Q: What does DFT (r2SCAN) give for S incorporated on the N sublattice (next to 1 Mo and 5 Sc) in MoSc3N4 in P2/c, No. 13 (on 1 of 16 sublattice sites)?
A: The lattice constant a is 5.527 Å, the lattice constant b is 6.346 Å, the lattice constant c is 5.450 Å, the mean distance from the doped site to its 6 nearest neighbours is 2.416 Å and the change in volume per atom is 4.129 %.

Q: What does hybrid DFT (HSE06) give for Fe incorporated on the Co sublattice (site 2 of 2) in Co2B2O5 (cobalt pyroborate) in P-1, No. 2 (on 1 of 8 sublattice sites)?
A: The lattice constant a is 3.198 Å, the lattice constant b is 6.153 Å, the lattice constant c is 9.277 Å, the mean distance from the doped site to its 6 nearest neighbours is 2.143 Å and the change in volume per atom is 0.485 %.

Task: estimate the DFT (r2SCAN) result for Ge substituting for C (site 2 of 4) in TiNb7Al4C4 in P3m1 (6.25% Ge).
Answer: lattice constant a 3.120 Å, lattice constant c 27.90 Å, mean distance from the doped site to its 6 nearest neighbours 2.363 Å and change in volume per atom 1.590 %

Q: What does DFT (r2SCAN) give for Mo substituting for Cr in PdCrO4 in I41md (1 in 4)?
A: The lattice constant a is 6.386 Å, the lattice constant c is 6.063 Å, the mean distance from the doped site to its 6 nearest neighbours is 1.927 Å and the change in volume per atom is 3.060 %.

Task: estimate the DFT (r2SCAN) result for SnCoMg2 in P6_3/mmc, No. 194.
Answer: lattice constant a 4.399 Å and lattice constant c 8.624 Å

Task: estimate the hybrid DFT (HSE06) result for Ru2NaKO6 in C2/c, No. 15 (remark: not the ground state).
Answer: lattice constant a 8.146 Å, lattice constant b 13.59 Å and lattice constant c 7.016 Å

Task: estimate the DFT (r2SCAN) result for Y substituting for La in Ba2LaRuO6 in R-3 (1 in 4) (remark: not the ground state).
Answer: lattice constant a 6.037 Å, lattice constant c 14.64 Å, mean distance from the doped site to its 6 nearest neighbours 2.263 Å and change in volume per atom -1.792 %

Task: estimate the DFT-PBEsol result for GdCd2 in P6/mmm.
Answer: lattice constant a 4.919 Å and lattice constant c 3.373 Å
When it is measured, a = 4.941, c = 3.466 Å (powder X-ray diffraction).